First-principles data

crystal & symmetry & case & method & remark & result & measured \\
\hline
Al3Ga2As5 & Cm & uniaxial strain ∥ [100]: -2.4%, transverse dimensions constant & HSE03 & - & computed smallest direct gap 2.009 eV; energy relative to the unstrained cell 6.290 meV/atom; uniaxial stress, positive in tension -3.698 GPa & - \\
In2Ba2O5 & I-42m & - & HLE16 & - & computed smallest direct gap 2.854 eV & In2Ba2O5 (Ima2): optical gap = 2.94 eV (at an unstated temperature, by diffuse reflectance spectroscopy, on a polycrystal) \\
CdO & Fm-3m & - & r2SCAN+D3(BJ) & doubtful: the gap is so narrow that the bands may be crossed or inverted & computed smallest direct gap 1.399 eV & smallest direct gap = 2.28 eV (100 K, thermoreflectance) \\
Li2GeF6 & P-31m & on the lattice of Li2PbF6 & mBEEF & - & computed smallest direct gap 6.753 eV & - \\
spinel Si3N4 & - & [001]–[110] shear strain: +1.8% & HISS & - & computed smallest direct gap 5.355 eV & unstrained Si3N4 (γ, spinel, Fd-3m): band gap = 5.05 eV \\
Ge6S5Se & C2/m & - & HSE & doubtful: the gap is so narrow that the bands may be crossed or inverted & computed smallest direct gap 0.138 eV & - \\
PbNa2I4 & Cmmm & under biaxial strain of -1.2% in the (001) plane & DD-RSH-CAM & - & computed smallest direct gap 4.545 eV & - \\
ZnCdMg2O4 & P-4m2 & P = 8 GPa & SCAN0 & - & computed smallest direct gap 4.014 eV & - \\
PF5 & P63/mmc & P = 1 GPa & revM11 & - & computed smallest direct gap 15.84 eV & - \\
Al2AgO3I & Cm & - & HSE & doubtful & computed smallest direct gap 0.297 eV & - \\
ScLaF6 & Fm-3m & using the LaGaF6 cell parameters & DD-r2SCANH & - & computed smallest direct gap 12.90 eV & - \\
GaLuO3 & Imma & using the LuAlO3 cell parameters & DD-PBE0 & - & computed smallest direct gap 6.683 eV & - \\
HfCs2F6 & P-3m1 & - & AM05 & - & computed smallest direct gap 7.512 eV & - \\
YOI & Pmmn & - & DD-r2SCANH & - & computed smallest direct gap 5.850 eV & - \\
In4Se3S & R3m & under biaxial strain of +1% in the (0001) plane & r2SCAN+D3(BJ) & - & computed smallest direct gap 0.731 eV & - \\
RhZrLiGe & F-43m & - & LMBJ & - & computed smallest direct gap 1.915 eV & - \\